Simulation summary

Task: estimate the HSE06+D3(BJ) result for ZrTiS3Se (Cm) (at the lattice parameters of HfZrS3Se).
Answer: calculated smallest direct gap 1.046 eV

Task: estimate the GW (G0W0 from r²SCAN) result for SrMg2Bi2 (I4/mmm).
Answer: calculated smallest direct gap 0.747 eV

Q: What does PBEsol give for cassiterite (tin dioxide) (biaxially strained by +1% in the (100) plane)?
A: The calculated smallest direct gap is 0.819 eV.
Experiment gives unstrained SnO2 (rutile, P42/mnm) a band gap of 3.8 eV (powder, UV-vis-NIR diffuse reflectance).

Q: What does HSE06 give for GeBi2SeTe3 (R3m) (under biaxial strain of +3.6% in the (11-20) plane, other dimensions fixed)?
A: The calculated smallest direct gap is 0.338 eV.

Q: What does r²SCAN0 give for InAuTi (F-43m) (biaxially strained by +1% in the (001) plane)?
A: The calculated smallest direct gap is 1.870 eV.

Q: What does HSE06 give for LuAg3Br6 (R3)?
A: The calculated smallest direct gap is 3.345 eV.

Q: What does rMGGAC give for InSiCN (P3m1)?
A: The calculated smallest direct gap is 2.303 eV.

Q: What does evGW@r²SCAN give for A-type yttrium oxide?
A: The calculated smallest direct gap is 6.878 eV.
Measurements on Y2O3 (cubic, Ia-3) find a band gap of 5.6 eV.

Task: estimate the GW (G0W0 from r²SCAN) result for CsAg2F3 (Immm).
Answer: calculated smallest direct gap 3.847 eV

Q: What does DD-r²SCANH give for Be2Ge2P3As (C2)?
A: The calculated smallest direct gap is 1.889 eV.

Q: What does mBJ give for Zn7MgS7Se (P3m1)?
A: The calculated smallest direct gap is 3.331 eV.

Task: estimate the HSE06+D3(BJ) result for Ge2SSe3 (Cm) (-3.6% biaxial strain in the (001) plane).
Answer: calculated smallest direct gap 1.971 eV, energy relative to the unstrained cell 16.19 meV/atom and mean in-plane stress, positive in tension -2.871 GPa

Task: estimate the MN12-SX result for ZrHf3Ba4O12 (P4/mmm).
Answer: calculated smallest direct gap 5.422 eV

Q: What does DD-RSH-CAM give for BSe (boron monoselenide) (R-3m) (under 0.5 GPa pressure)?
A: The calculated smallest direct gap is 4.127 eV.

Q: What does LC-ωPBE give for AlAuIn2Sb2P2 (P1)?
A: The calculated smallest direct gap is 5.307 eV.

Task: estimate the HSE06 result for Hg3MgTe4 (P-43m).
Answer: calculated smallest direct gap 0.714 eV